Simulation summary

When La1 O6 Os1 Sr2 (space group P2₁/c) is calculated with DFT-r2SCAN, the formation energy is -2.65 eV/atom. When K3 Sb1 Se4 (space group R3c) is calculated with HSEsol, the magnetic moment per atom is 0.00 Bohr magnetons per atom. We ran DFT-r2SCAN on Al5 Ba2 Si3 (space group P4mm) (no spin) and found that its formation energy is -0.30 eV/atom. When Er1 Pd1 Sn1 (space group Pnma) is calculated with DFT-PBE (remark: 4f moments left out), the magnetic moment per atom is 0.00 Bohr magnetons per atom. When Fe1 K2 O4 (space group Fd3̄m) is calculated with r2SCAN+U, the formation energy is -1.26 eV/atom. As measured, Fe1 K2 O4 (Pnma) has a formation enthalpy of -1027 kJ/mol, or -1.521 eV/atom. We ran r2SCAN+rVV10 on O6 P2 Ti1 (space group P2₁/c) and found that its magnetic moment per atom is 0.00 Bohr magnetons per atom. We ran DFT-HSE06 on Fe3 Li2 O8 Ru1 (space group Cc) and found that its maximum local moment m_max is 3.98 μ_B and its net magnetization is 0.00 T. We ran r2SCAN+U on Cr1 Nb1 O4 (space group Cmcm) and found that its magnetic moment per atom is 0.00 Bohr magnetons per atom. When Al1 Cs2 Lu1 O4 (space group I4̄) is calculated with DFT-HSE06, the V/N is 19.9 Å³/atom. We ran PBEsol+DMFT at 600 K on Br5 Cs3 Fe1 (space group I4/mcm) and found that its proportion of states on the magnetic ions at that gap's poorer edge is 85 %. When Be1 Li1 N1 (space group Pnma) is calculated with the learned potential PET-MAD, at its own relaxed structure and not DFT's, the relaxed volume (MLIP only) is 6.61 Å³/atom, the MLIP formation energy of the MLIP-relaxed structure is -0.910 eV/atom and the MLIP hull distance at the MLIP-optimized geometry is 93 meV per atom. We ran DFT-PBE on KI3 (space group C2/m) and found that its formation energy is -0.76 eV/atom. In the lab, KI3 (phase not stated) shows a formation enthalpy of -78.4 kcal/mol (298 K). When Cs1 Te1 (space group Immm) is calculated with DFT-r2SCAN, the formation energy is -1.05 eV/atom. When Fe3 K2 Li1 Se4 (space group C2/c) is calculated with DFT-r2SCAN, the magnetic moment per atom is 0.00 Bohr magnetons per atom. We ran r2SCAN+rVV10 on LaSe2 (space group P21/c) and found that its V/N is 26.0 Å³/atom. When ilmenite-type LiNbO₃ (space group R3̄) is calculated with DFT-HSE06, the calculated minimum direct energy gap is 5.48 eV. In experiments on LiNbO3 (R3c), the smallest direct gap is 4.12 eV (optical absorption). When Mg4 Si1 Te2 (space group P3m1) is calculated with DFT-HSE06, the calculated electronic band gap is 1.43 eV. We ran r2SCAN+rVV10 on Nd1 Te2 Tl1 (space group R3̄m) and found that its formation energy is -1.26 eV/atom. When Mg1 O8 S2 Sr1 (space group C2/m) is calculated with DFT-PBE, the formation energy is -2.07 eV/atom. When Mn1 O4 Sc1 Ti1 (space group C2/c) (double counting: following, kelvin: 600) is calculated with PBEsol+DMFT at 600 K, paramagnetic, the paramagnetic DFT+DMFT gap is 0.7 eV, the maximum persistent local moment μ_loc (one Cartesian component, paramagnetic DMFT) is 4.8 μ_B and the largest unscreened (instantaneous) local moment along one axis within DMFT is 4.84 μ_B. When Ge1 Rh1 Ta1 (space group Pnma) is calculated with DFT-r2SCAN, the formation energy is -0.59 eV/atom. When Cr1 F4 K1 (space group P4/mmm) is calculated with r2SCAN+U, the density is 3.02 g/cm^3 and the decomposition energy (negative if stable) is 44 meV per atom. We ran DFT-PBE on Na5Co3H12 (space group Im-3m) and found that its magnetic moment per atom is 0.08 Bohr magnetons per atom. We ran DFT-r2SCAN on YAg3O (space group P4/nmm) and found that its magnetic moment per atom is 0.00 Bohr magnetons per atom.